Mg₂HfZrRh₂Ga₂ (space group P-4m2) was studied in DFT-HSE06 (remark: doubtful: it includes the strain energy of another functional's geometry), where its formation energy equals -0.6 eV/atom.

Ba₅Ga₅Sn (space group P-6m2) was studied in rev-vdW-DF2, where its average DOS within approximately ±0.4 eV of the Fermi level equals 0.437 states/eV per atom.

Within DFT-r2SCAN, NaInS₂ (space group I-42d) is found to have a cell volume per atom of 26 A^3/atom. In experiments on NaInS2 (R-3m), the volume is 20.76 Å³/atom (diffraction).

Cd2Mg6S5Te3 (space group P3m1) (+0.5% biaxial strain in the (0001) plane) was studied in DFT-HSE06, where its calculated minimum vertical band gap equals 1.413 eV, its directionally averaged hole effective mass (harmonic mean) equals 0.382 mₑ, its E(ε) − E(0) equals 0.314 meV atom⁻¹ and its mean in-plane stress σ_∥ (positive = tensile) equals 0.423 GPa.